Calculated properties

Q: What does PBEsol give for Mn2Rh3Bi (P-3m1)?
A: The volume is 15.2 Å³/atom.

Task: estimate the AM05 result for α-WB (I41/amd) (+4.5% uniaxial strain along [100]).
Answer: volume 10.4 Å³/atom
When unstrained WB (I41/amd) is measured, the volume is 10.27 Å³/atom (diffraction).

Task: estimate the PBEsol result for Ge6Se5Te (C2/m) (+1.5% uniaxial strain along [100]).
Answer: volume 22.2 Å³/atom

Task: estimate the SevenNet-l3i5 (machine-learned potential) result for Th₄N₂Bi₂SO (C222, #21) (ε_biax = +0.5% in the (100) plane).
Answer: volume 23.4 Å³/atom

Q: What does PBEsol+D3(BJ) give for ZnSiPAs (Cc, #9)?
A: The volume is 19.4 Å³/atom.

Task: estimate the LDA result for ZrTaAg₈ (Cmmm, #65).
Answer: volume 16.5 Å³/atom

Task: estimate the r2SCAN result for Ba₅BiSbO₂ (Cm, #8).
Answer: volume 34.6 Å³/atom

Task: estimate the OFR2 result for WC-type ZrTe.
Answer: volume 23.7 Å³/atom
Experiment gives it a volume of 23.68 Å³/atom (diffraction).

Q: What does PET-OMat-S (machine-learned potential) give for Ru₆PtNi₂ (P-3m1, #164)?
A: The volume is 13.5 Å³/atom.

Q: What does PET-OMAD-S (machine-learned potential) give for MgZnSe₂ (Pmc2₁, #26)?
A: The volume is 24.3 Å³/atom.

Task: estimate the PBEsol result for V3Co2Ga3 (P-62m).
Answer: volume 12.8 Å³/atom

Task: estimate the r2SCAN+D3(BJ) result for C22H12O2 (P1).
Answer: volume 9.5 Å³/atom